{"formula": "TaNbN2", "sg": "Imm2", "xc": "DFT (LDA)", "compression modulus [GPa]": 366}
{"formula": "Ag", "xc": "CHGNet 0.3.0 (machine-learned potential)", "volume per atom [Å3/atom]": 18.0, "measured": "volume = 17.06 Å³/atom (diffraction)"}
{"formula": "delta-TiH2", "sg": "Fm-3m", "xc": "DFT-PBEsol", "average DOS within approximately ±0.2 eV of the Fermi level [states/eV per atom]": 0.565, "mean Fermi speed [10⁵ m/s]": 1.924, "direction-averaged Drude plasma frequency [eV]": 2.943, "⟨ρλ⟩ (orientational average) [10⁻¹⁶ Ω m²]": 10.70}
{"formula": "cubic EuNbO3", "xc": "DFT-PBEsol", "volume per atom [Å3/atom]": 12.8, "measured": "EuNbO3 (Imma): volume = 12.99 Å³/atom (300 K, diffraction)"}
{"formula": "Ba3LaAs2", "sg": "Immm", "xc": "DFT (r2SCAN)", "average DOS within approximately ±0.2 eV of the Fermi level [states/eV per atom]": 0.759}
{"formula": "ScF3", "sg": "R-3c, No. 167", "xc": "DFT-PBE", "volume per atom [Å3/atom]": 16.8, "measured": "ScF3 (Pm-3m): volume = 16.15 Å³/atom (300 K, diffraction)"}
{"formula": "As4P3Br3", "case": "2D slab, ε = +2.4% along the shortest lattice translation, zero transverse strain", "xc": "DFT-PBE", "strain energy Es [meV/atom]": 3.299, "2D uniaxial stress σ (positive in tension) [N/m]": 0.999}
{"formula": "SrCaV4O8", "sg": "Imm2", "xc": "PBE+U", "heat of formation [eV per atom]": -2.60}